Computed values

1. monoclinic RbKSi2O5 (P21/c, monoclinic): DFT-r2SCAN atomic volume 16.2 A^3/atom
2. cubic francium silver bismuth chloride Fr2AgBiCl6 (Fm-3m, cubic): r²SCAN+rVV10 atomic volume 31.2 A^3/atom
3. tetragonal intermetallic Co2GaAl (P4/mmm, tetragonal): DFT-r2SCAN atomic volume 11.5 A^3/atom
4. bcc Nb: DFT-r2SCAN atomic volume 18.0 A^3/atom [experimental value: volume = 18.56 Å³/atom (diffraction)]
5. tetragonal C20H36BrCuN4 (I-4m2, tetragonal): r²SCAN+rVV10 atomic volume 10.1 A^3/atom
6. monoclinic silver phosphide Ag2P7 (C2/m, monoclinic): DFT-r2SCAN atomic volume 20.4 A^3/atom
7. tetragonal intermetallic La2Pd4AgSn3 (P-4m2, tetragonal): DFT-r2SCAN atomic volume 22.4 A^3/atom
8. rhombohedral silver scandium telluride AgScTe2 (R-3m, rhombohedral): r²SCAN+rVV10 atomic volume 26.4 A^3/atom
9. monoclinic potassium silver oxide K5AgO (C2/c, monoclinic): DFT-r2SCAN atomic volume 43.1 A^3/atom
10. cubic intermetallic HfRhPdIn (F-43m, cubic): DFT-r2SCAN atomic volume 17.1 A^3/atom
11. Na4Ga2S5 (P21/c): DFT-r2SCAN atomic volume 22.0 A^3/atom
12. trigonal Fe2SnBr6Cl2 (P-3, trigonal): r²SCAN+U+rVV10 atomic volume 34.4 A^3/atom
13. orthorhombic intermetallic Ba3Au2Zn3 (Cmcm, orthorhombic): DFT-r2SCAN atomic volume 29.9 A^3/atom
14. tetragonal lanthanum yttrium gallium nitride La2YGaN (P4/mmm, tetragonal): DFT-r2SCAN atomic volume 24.6 A^3/atom
15. orthorhombic strontium manganese americium oxide Sr3Mn2AmO8 (Amm2, orthorhombic): r²SCAN+U atomic volume 13.0 A^3/atom
16. monoclinic strontium aluminum niobium oxide SrAlNbO5 (C2/c, monoclinic): DFT-r2SCAN atomic volume 13.3 A^3/atom